DFT results

PBEsol run on tetragonal zirconia(100) slab, 10.8 Å slab finished: mean nearest-neighbour distance = 2.030 angstrom, film thickness t from the outermost nuclear positions = 9.407 angstrom, shortest interatomic distance = 1.998 angstrom
PBEsol run on PdCoGe (P4/nmm) finished: net spin moment = 0.17 μB per atom
LDA run on TaRbCs₂O₈ (I4̄2m), O-site N (7-fold site), site fraction 1/16 finished: substitution energy = 2.89 eV
HSE06@PBE run on zinc telluride(101̄0) slab (P6₃mc), 7.4 Å slab finished: ionization potential (IP) = 5.64 eV; vs expt.: ZnTe (cubic): ionisation energy = 5.76 eV (298 K, photoelectric threshold)
PBE+D3(BJ) run on Bi₂Te₂Se (R3̄m) finished: mean atomic volume = 31.5 Å3/atom
PBE run on Ni₂GeSi(010) slab (P2₁/m), 3.4 Å slab finished: E_vac − EF = 4.53 eV
PBE run on AlGaP₂(112̄0) slab (R3m), 3.9 Å slab finished: ionization potential (IP) = 5.82 eV
PBE run on CuAl (C2/m), neutral antisite Al on the Cu sublattice, 36-atom host supercell (remark: doubtful) finished: mean density of states in a window of roughly ±0.4 eV centred on EF = 0.339 states/eV per atom
LDA run on RbKCs₂S₆(010) slab (Cm), 11.4 Å slab finished: electron affinity (EA) = 3.34 eV
PBEsol run on InScN₂ (P3m1), neutral missing N atom (next to 3 In and 1 Sc), (0001)-oriented, in-plane biaxial strain of -2%, supercell size 36 atoms finished: mean outward NN displacement Δr around the defect = -0.102 angstrom, maximum host-atom displacement = 0.135 angstrom
r2SCAN run on FeBaO₃ (Pm3̄m) finished: B0 = 160 GPa; vs expt.: bulk modulus = 120 GPa (powder X-ray diffraction in a diamond-anvil cell to 50 GPa)
PBEsol run on Ta₃CN₂ (Ama2) (remark: doubtful: it includes the strain energy of another functional's geometry) finished: formation energy = -1.17 eV/atom
CHGNet 0.3.0 (machine-learned potential) run on Zn₂CdS₃(100) slab (I4̄m2), 5.9 Å slab finished: surface formation energy = 0.31 J m-2
r2SCAN run on Ga4ScAlN6 (Cm), P substituting for N (site 2 of 6), 1 in 18 finished: substitution energy = 3.78 eV
HSE06 run on TiSc₂SiO₇ (Cm) finished: computed VBM–CBM gap = 5.88 eV
LAK run on Sn₃Si₅ (Cmm2) finished: computed width of the largest electronic gap close to EF = 0.258 eV, computed electronic gap between occupied and empty levels = 0.258 eV
r2SCAN+SOC run on Pd₃P, (010)-oriented slab, thickness t ≈ 7 Å finished: E_vac − EF = 4.65 eV
r2SCAN run on wurtzite aluminum phosphide(101̄0) slab, 6.7 Å slab finished: electron affinity (EA) = 3.89 eV
PBE run on AuAg3, (0001) film, about 7 Å thick, with In for the outermost Ag finished: mean nearest-neighbour distance = 2.925 angstrom, geometric thickness (center to center of the outermost atoms) = 5.273 angstrom, nearest-neighbor distance between a substituted site and the rest of the film = 2.929 angstrom
PBE run on B31 nickel monosilicide(001) slab, 5.6 Å slab finished: mean density of states in a window of roughly ±0.2 eV centred on EF = 0.625 states/eV per atom
vdW-DF-cx run on PtNi(112̄0) slab (P6̄m2), 9.4 Å slab finished: mean density of states in a window of roughly ±0.2 eV centred on EF = 1.645 states/eV per atom, spin polarization near the Fermi level = -59.37 %, highest spin magnetic moment among all atomic sites = 0.795 Bohr magnetons
PBEsol run on CrPtSb₂, (101̄0)-oriented slab, ≈7 Å thick, Sb → As substitution at the outermost Sb sites finished: mean density of states in a window of roughly ±0.2 eV centred on EF = 0.514 states/eV per atom, spin polarization near the Fermi level = 32.07 %, highest spin magnetic moment among all atomic sites = 2.952 Bohr magnetons
LDA run on RhMnP₄(110) slab (P2/m), 7.3 Å slab (remark: doubtful) finished: mean nearest-neighbour distance = 2.196 angstrom, film thickness t from the outermost nuclear positions = 5.543 angstrom, shortest interatomic distance = 2.144 angstrom
PBEsol run on ZrHf₃S₇Se (P1), Hf-site Nb (site 2 of 3), site fraction 1/6 (remark: doubtful: it includes the strain energy of another functional's geometry) finished: substitution energy = 1.99 eV